Within PBEsol, a (010) slab of titanium dioxide-II (Pbcn) (8.2 Å film) is found to have an average nearest-neighbor distance ⟨dNN⟩ of 1.838 angstrom, a slab thickness d between the centres of the outermost atoms of 7.047 angstrom and a shortest nearest-neighbor distance of 1.800 angstrom.
Within PBEsol, the point defect N_P (next to 1 Ga and 3 In) in GaInPSb (P3m1) (1 in 8) is found to have an a-axis length of 4.173 angstrom, a lattice constant c of 13.87 angstrom, an average bond length at the dopant site (4 nearest neighbors) of 2.209 angstrom and a relative change in volume per atom of -3.009 %.
Within LDA, an atomically thin sheet of AlGaSe2 (remark: doubtful) is found to have an ionization potential of 6.00 eV.
When GaSb (cubic, F-43m) is measured, the electron affinity is 4.06 eV (300 K). Within PBE+D3, a (11-20) slab of 2H-gallium antimonide (12.8 Å film) is found to have a conduction band minimum below the vacuum level of 3.79 eV.
A (001) slab of Co3Fe2 (I4/mmm) (21.2 Å film) was studied in PBE, where its average nearest-neighbor distance ⟨dNN⟩ equals 2.420 angstrom, its slab thickness d between the centres of the outermost atoms equals 19.65 angstrom and its shortest nearest-neighbor distance equals 2.370 angstrom.
Experiment gives PdSe2 (puckered pentagonal layered, Pbca) a work function of 4.88 eV (film, 20 layers, Kelvin probe force microscopy). Within r2SCAN, a (100) slab of orthorhombic palladium diselenide (9.5 Å film) is found to have a WF of 5.01 eV.
A sheet of ZrSeTe (P3m1) (5 layers) was studied in PBE+D3(BJ) (remark: doubtful), where its WF equals 4.99 eV.
The point defect v_Na (q = 0) (next to 1 Br and 5 Cl) in BrCl5Na6 (C2/m) (36-atom cell) was studied in HSE06, where its calculated widest gap in the density of states around EF equals 5.989 eV, its calculated energy gap between occupied and unoccupied states equals 0.000 eV, its net spin magnetic moment per cell equals 1 Bohr magnetons and its maximum atom-resolved spin moment equals 0.307 Bohr magnetons.